Task: estimate the HSE06 result for Pb substituting for Mg in chalcopyrite MgSiAs2 [I-42d] (1 in 10).
Answer: calculated largest energy gap near the Fermi level 0.725 eV and calculated ε(lowest unoccupied) − ε(highest occupied) 0.690 eV
Experiment gives undoped MgSiAs2 (I-42d) a band gap of 1.83 eV.

Task: estimate the PBEsol result for orthorhombic Zr$_{2}$Ag$_{2}$InSn$_{3}$ [Fmmm, orthorhombic].
Answer: D(E) averaged from about 0.4 eV below to about 0.4 eV above E$_{F}$ 0.454 states/eV per atom, polycrystalline shear modulus in the Voigt-Reuss-Hill approximation 31.93 GPa, Hill-averaged Young's modulus 86.47 GPa, highest phonon frequency at q = 0 for the cell used in the calculation 210.5 cm-1, mixing enthalpy with respect to P4/mmm ZrAgIn$_{2}$ and P4/mmm ZrAgSn$_{2}$ -6.132 meV/atom and polycrystalline Poisson's ratio ν (Hill average) 0.354

Q: What does PET-OMat-S (machine-learned potential) give for tetragonal ordered Cs$_{0.5}$K$_{1.5}$In$_{3}$ [I4mm, tetragonal] (remark: doubtful: the cell and its end members may not have kept one structure)?
A: The mixing enthalpy with respect to I4/mmm Cs$_{2}$In$_{3}$ and I4/mmm K$_{2}$In$_{3}$ is 2.688 meV/atom.

Task: estimate the r2SCAN+D3(BJ) result for a neutral sulfur-site vacancy (site 3 of 7) in monoclinic ZrSn$_{3}$S$_{7}$Se [Pm, monoclinic] (36-atom cell, from the pure elements).
Answer: defect formation enthalpy ΔH$_{f}$ 1.98 eV

Task: estimate the r2SCAN result for trigonal BaHfV$_{2}$O$_{8}$ [P$\bar{3}$m1, trigonal].
Answer: lattice constant a 5.614 angstrom and c-axis lattice parameter 7.292 angstrom

Q: What does WC give for In2Te [P-3m1]?
A: The D(E) averaged from about 0.2 eV below to about 0.2 eV above E$_{F}$ is 0.299 states/eV per atom and the Fermi velocity averaged over the Fermi surface is 7.658 10⁵ m/s.

Q: What does OFR2 give for triclinic In$_{2}$B$_{2}$As$_{3}$Sb [P1, triclinic]?
A: The D(E) averaged from about 0.4 eV below to about 0.4 eV above E$_{F}$ is 0.163 states/eV per atom.

Q: What does PBEsol+D3(BJ) give for KLiSeO4 [Imm2]?
A: The calculated bandgap energy is 4.06 eV.

Q: What does r2SCAN give for monoclinic Co$_{3}$Ga$_{4}$ [C2/m, monoclinic]?
A: The D(E) averaged from about 0.4 eV below to about 0.4 eV above E$_{F}$ is 0.693 states/eV per atom.

Task: estimate the r2SCAN+D4 result for the (010) surface of CuBiS2 [Fdd2] (9.7 Å film) (remark: doubtful: the cells may differ in a second way, such as a distortion that only some of them made, so their differences needn't come from the stated change).
Answer: ionization energy 4.62 eV

Task: estimate the PBEsol result for a neutral Ge vacancy (4-fold site) in Sr2Mg4InGe3 [P-4m2] (30-atom cell).
Answer: D(E) averaged from about 0.4 eV below to about 0.4 eV above E$_{F}$ 0.275 states/eV per atom

Q: What does r2SCAN-L give for tetragonal RuIr$_{4}$Co$_{3}$ [P4/mmm, tetragonal]?
A: The D(E) averaged from about 0.2 eV below to about 0.2 eV above E$_{F}$ is 1.135 states/eV per atom, the spin polarization near the Fermi level is -12.94 % and the maximum local spin moment is 1.496 μB.

Q: What does HSE06 give for a germanium-for-titanium substitution in 1T-TiTe$_{2}$ (11.1% Ge)?
A: The D(E) averaged from about 0.4 eV below to about 0.4 eV above E$_{F}$ is 0.268 states/eV per atom.

Task: estimate the MS-PBEl result for rhombohedral Ag$_{2}$GaAl$_{4}$(11$\bar{2}$0) [R$\bar{3}$m, rhombohedral] (6.0 Å film) (remark: doubtful: it includes the strain energy of another functional's geometry).
Answer: surface energy σ 0.87 J m-2

Q: What does PET-OMAD-S (machine-learned potential) give for hexagonal TiCu$_{3}$Al$_{2}$ [P6$_{3}$/mmc, hexagonal]?
A: The volume is 13.3 Å³ per atom.

Task: estimate the HSEsol result for trigonal KLi$_{2}$AcBi$_{2}$(11$\bar{2}$0) [P$\bar{3}$m1, trigonal] (7.3 Å film).
Answer: calculated bandgap energy 0.98 eV